DFT results

crystal  method  volume [Å³/atom]  lab value
rock-salt terbium monoselenide  PBEsol  24  volume = 23.65 Å³/atom (diffraction)